Simulation summary

hexagonal Sr$_2$NiCuAs$_2$ in P$\bar{6}$m2 by SevenNet-l3i5 (machine-learned potential) (remark: without LO-TO splitting) => highest phonon wavenumber at q = 0 (without LO–TO splitting) 187 1/cm
Ni2PtCo in P4/mmm by MACE-MPA-0 (machine-learned potential) (remark: without LO-TO splitting) => highest phonon wavenumber at q = 0 (without LO–TO splitting) 226 1/cm
Cs₃Li₂P₂Rb in Pm by PBEsol (remark: without LO-TO splitting) => highest phonon wavenumber at q = 0 (without LO–TO splitting) 501 1/cm
LiInTe2 in P-3m1 by LDA (remark: without LO-TO splitting) => highest phonon wavenumber at q = 0 (without LO–TO splitting) 255 1/cm
monoclinic VAsP in C2/m by PET-OMAD-S (machine-learned potential) (remark: without LO-TO splitting) => highest phonon wavenumber at q = 0 (without LO–TO splitting) 400 1/cm
tetragonal Cd$_5$S$_3$Te$_2$ in I$\bar{4}$m2, -0.75% uniaxial deformation along [001] by r²SCAN (remark: without LO-TO splitting) => highest phonon wavenumber at q = 0 (without LO–TO splitting) 266 1/cm
pyrite-type silica, at 6 GPa by PET-OMAD-S (machine-learned potential) (remark: without LO-TO splitting) => highest phonon wavenumber at q = 0 (without LO–TO splitting) 821 1/cm; vs measured: SiO2 (P42/mnm) at ambient pressure: highest zone-centre phonon 966.2 cm⁻¹ (Raman)
monoclinic HfZrTi$_2$Ni$_4$Ge$_4$ in Pm, strained +1.12% in shear between [010] and [001] by PBEsol (remark: without LO-TO splitting) => highest phonon wavenumber at q = 0 (without LO–TO splitting) 294 1/cm